Computed values

Crystal	Symmetry	Case	Functional	Remark	Result	experiment
chalcopyrite cadmium silicon diarsenide	I-42d, no. 122	-	r2SCAN+rVV10	-	calculated maximum gap around the Fermi energy 1.058 eV; calculated gap between the highest occupied and lowest unoccupied levels 1.058 eV	band gap 1.6 eV
CaSnBr₄	C2/m, no. 12	neutral Ca self-interstitial, supercell size: 36 atoms	HSE06 hybrid DFT	doubtful	calculated maximum gap around the Fermi energy 1.680 eV	-
lutetium disilicate	C2/m, no. 12	Cd at the Lu position, site fraction 1/6	DD-r2SCANH	-	calculated maximum gap around the Fermi energy 6.009 eV; calculated gap between the highest occupied and lowest unoccupied levels 1.322 eV; total magnetic moment per cell 1 Bohr magnetons; largest atomic spin magnetic moment 0.323 Bohr magnetons	undoped Lu2Si2O7 (C2/m): optical gap 7.15 eV (10 K, exciton peak in synchrotron VUV luminescence excitation)
perovskite potassium metatantalate	-	neutral O self-interstitial, supercell size: 40 atoms	evGW@r2SCAN	-	calculated maximum gap around the Fermi energy 2.951 eV; calculated gap between the highest occupied and lowest unoccupied levels 2.951 eV	undoped KTaO3 (Pm-3m): band gap 3.5 eV (powder, diffuse reflectance)
Sc₃InN₄	I4/mmm, no. 139	C at the N position (next to 2 In and 4 Sc), 12.5% C substitution	HSE06 hybrid DFT	-	calculated maximum gap around the Fermi energy 0.810 eV; calculated gap between the highest occupied and lowest unoccupied levels 0.000 eV	-
CsK₂PdF₅	P4/mbm, no. 127	-	r2SCAN-L	-	calculated maximum gap around the Fermi energy 2.485 eV; calculated gap between the highest occupied and lowest unoccupied levels 2.485 eV	-
cubic magnesium dioxide	-	Ir at the Mg position, site fraction 1/8	PBE0	-	calculated maximum gap around the Fermi energy 2.835 eV; calculated gap between the highest occupied and lowest unoccupied levels 0.000 eV; total magnetic moment per cell 1 Bohr magnetons; largest atomic spin magnetic moment 0.082 Bohr magnetons	MgO2 (Pa-3): optical gap 4.41 eV (nanostructure, UV-Vis absorption)
W2Mo2S5Te3	Pm	neutral W-on-Mo antisite (next to 4 S and 2 Te), 24-atom cell	HSE06 hybrid DFT	-	calculated maximum gap around the Fermi energy 1.026 eV; calculated gap between the highest occupied and lowest unoccupied levels 1.026 eV	-
ScAl₂N₃	P3m1, no. 156	-	GW (G₀W₀@r2SCAN)	-	calculated maximum gap around the Fermi energy 4.495 eV; calculated gap between the highest occupied and lowest unoccupied levels 4.495 eV	-
WZ indium monoarsenide	-	Ca at the In position, site fraction 1/18	HSE06 hybrid DFT	-	calculated maximum gap around the Fermi energy 0.473 eV; calculated gap between the highest occupied and lowest unoccupied levels 0.000 eV	InAs (wurtzite, P63mc): band gap 0.48 eV (nanostructure, 10 K, polarized photocurrent spectroscopy)
Ni2InTaO6	R3	-	DD-r2SCANH	-	calculated maximum gap around the Fermi energy 4.372 eV; calculated gap between the highest occupied and lowest unoccupied levels 4.372 eV; largest atomic spin magnetic moment 1.724 Bohr magnetons	-
Mg₂Cd₂STe₃	P1, no. 1	Bi at the Te position (next to 3 Cd and 1 Mg), site fraction 1/12	HSE06 hybrid DFT	doubtful	calculated maximum gap around the Fermi energy 0.688 eV	-
InGa₃P₂As₂	Amm2, no. 38	neutral Li in an interstitial position, supercell size: 32 atoms	DFT (PBEsol)	-	calculated maximum gap around the Fermi energy 0.542 eV; calculated gap between the highest occupied and lowest unoccupied levels 0.000 eV	-
strontium gallium tantalate	Fm-3m, no. 225	neutral O vacancy defect, supercell size: 40 atoms	vdW-DF2	-	calculated maximum gap around the Fermi energy 2.447 eV; calculated gap between the highest occupied and lowest unoccupied levels 2.447 eV	-
Sc2Ag2SnS6	C2/m	neutral Ag-on-Sc antisite, 33-atom cell	HSE06 hybrid DFT	-	calculated maximum gap around the Fermi energy 0.967 eV; calculated gap between the highest occupied and lowest unoccupied levels 0.000 eV	-
Zn₆S₅Se	Cm, no. 8	neutral H in an interstitial position, supercell size: 36 atoms	r2SCAN+D3(BJ)-ATM	-	calculated maximum gap around the Fermi energy 1.265 eV; calculated gap between the highest occupied and lowest unoccupied levels 0.549 eV	-